First-principles data

Ni3RuY4 (I4/mmm, tetragonal) (+0.75% biaxial strain parallel to (001)) was studied in HSE06, where its calculated VBM–CBM gap equals 0.0 eV.
SnAuScS3 (Cmcm, orthorhombic) was studied in r2SCAN, where its mean atomic volume equals 22 Å³ per atom.
C4MnNS5 (C2/c, monoclinic) (at a pressure of 4 GPa) was studied in LDA, where its reciprocal of the direction-averaged inverse hole effective mass equals 0.955 m_0.
Within PBEsol, Ga4In3P4As3 (R3m, rhombohedral) ((0001)-plane biaxial strain: -4.5%, cell clamped out of plane) (remark: doubtful: the gap is so narrow that the bands may be inverted) is found to have a CBM effective mass of 0.06 m_0.
Within PBEsol, ordered In0.6Ga0.4P (C2, monoclinic) is found to have an enthalpy of formation of -0.3 eV per atom.
Within LDA, Pd3TeSSe4 (P3m1, trigonal) ((0001)-plane biaxial strain: +1.5%, cell clamped out of plane) is found to have a DOS near EF (about ±0.2 eV) of 0.448 states/eV per atom.
Within MACE-MPA-0 (machine-learned potential), V2GaS4 (Fd-3m) (remark: not the ground state) is found to have a minimum optical phonon frequency ω_min at the Γ point (imaginary modes negative) of -52.75 cm-1.
In the lab, unstrained Ga (Cmcm) shows a volume of 18.63 Å³/atom (220 K, diffraction). Within r2SCAN, Ga (R-3m, rhombohedral) (-0.75% biaxial strain parallel to (0001)) is found to have a mean atomic volume of 21 Å³ per atom.
Within vdW-DF2, Mg2NiGaO6 (R3) (-1% biaxial strain in the (0001) plane) is found to have a DOS near EF (about ±0.2 eV) of 0.574 states/eV per atom, a spin polarization ratio near the Fermi energy of -77.65 % and a maximum local spin moment of 0.198 μB.
Co4RuSi5 (Cmmm, orthorhombic) was studied in r2SCAN, where its magnetization M equals 0.4 Bohr magnetons per atom.
Within r2SCAN, NbTlNa2O4 (I-42m, tetragonal) (+1% biaxial strain parallel to (110)) is found to have a reciprocal of the direction-averaged inverse hole effective mass of 2.213 m_0, a strain energy of 0.378 meV per atom and a mean in-plane stress (negative in compression) of 0.481 GPa.
Within BEEF-vdW, Al3ZnCo4 (P4/mmm, tetragonal) is found to have a calculated VBM–CBM gap of 0.0 eV.
Within r2SCAN, CrFrS2 (R-3m, rhombohedral) (magnetic configuration: parallel) is found to have a maximum local spin moment of 2.908 μB.
Within r2SCAN, Ag3PSe4 (Pmn21) (-0.8% biaxial strain in the (100) plane) is found to have a lattice constant a of 8.017 Å, a unit-cell edge length b of 7.278 Å, a lattice parameter c of 6.619 Å, a ρ of 5.765 g cm⁻³, a nearest-neighbor distance averaged over all atoms of 2.369 Å and a shortest Ag nearest-neighbour distance of 2.590 Å.
Within PBEsol+DMFT, Ni4HfS4 (I-42m, tetragonal) (+0.5% biaxial strain parallel to (110)) is found to have a largest persistent d-electron local moment in the paramagnet of 0.532 μB, a largest instantaneous d-shell moment m_inst of 1.056 μB and a m*/m_band of 2.981.
Within r²SCAN+rVV10, AlNbN (P4/nmm, tetragonal) is found to have a mean atomic volume of 12 Å³ per atom.
Within PBEsol, AlIrTiMg (F-43m, cubic) is found to have a B0 of 160 GPa.
Within vdW-DF3-opt2, CuLiSe (P63/mmc, hexagonal) (remark: without LO-TO splitting) is found to have a maximum zone-center phonon frequency (no LO-TO splitting) of 336 cm-1.
Within r2SCAN, Ga3FeSc3Ge2 (P-62m, hexagonal) ((10-10)-plane biaxial strain: +2%, cell clamped out of plane) is found to have a DOS near EF (about ±0.2 eV) of 0.238 states/eV per atom, a strain energy of 10.05 meV per atom and a mean in-plane stress (negative in compression) of 4.612 GPa.
Within SevenNet-0+D3(BJ) (machine-learned potential), TaF3Br (C2/m, monoclinic) (remark: doubtful: it relaxed to a cell whose proportions differ from the given one's by over 8%) is found to have a minimum optical phonon frequency ω_min at the Γ point (imaginary modes negative) of 54.70 cm-1.
AlPO2Se2 (P1) was studied in r2SCAN, where its CBM effective mass equals 0.86 m_0.
Within HSE06+D3(BJ), C20H16Br4FeS8Se8 (P-1) is found to have a maximum local spin moment of 4.027 μB.
Within PBEsol, Cs2PbZn2S4 (C2/m) (-0.8% biaxial strain in the (001) plane) is found to have a reciprocal of the direction-averaged inverse hole effective mass of 1.107 m_0, a median optical transition energy of 5.071 eV, a strain energy of 0.821 meV per atom and a mean in-plane stress (negative in compression) of -0.540 GPa.
Mg6W (Fm-3m, cubic) was studied in PET-OMat-S (machine-learned potential), where its mean atomic volume equals 22 Å³ per atom.
Experiment gives AlSb (zincblende, F-43m) a formation enthalpy of -50.2 kJ/mol (300 K). Within PBEsol, AlSb (Cm, monoclinic) is found to have an enthalpy of formation of 0.1 eV per atom.
Al2NiPt4Si3 (Amm2, orthorhombic) was studied in PBEsol, where its enthalpy of formation equals -0.5 eV per atom.
Within PET-MAD-S 1.6 (machine-learned potential), Mg5CdSSe5 (P3m1, trigonal) is found to have a mean atomic volume of 26 Å³ per atom.
Within r2SCAN, Sn2InCu12 (I4/m, tetragonal) is found to have an enthalpy of formation of 0.0 eV per atom.
Within HSEsol+SOC, Zn2Rh4HfSi (P4/mmm, tetragonal) is found to have a mean atomic volume of 14 Å³ per atom.
Measurements on NbO2 (I41/a) find a volume of 11.71 Å³/atom (diffraction). Within PBEsol, alpha-NbO2 (I41/a) is found to have a mean atomic volume of 12 Å³ per atom.
Bi2SbGaS6 (R3m, rhombohedral) (at a pressure of 1.5 GPa) was studied in HSE06+D3(BJ), where its calculated VBM–CBM gap equals 0.7 eV.
Ga5IrHf (P4/mmm, tetragonal) was studied in optB88-vdW (remark: doubtful: it includes the strain energy of another functional's geometry), where its enthalpy of formation equals -0.3 eV per atom.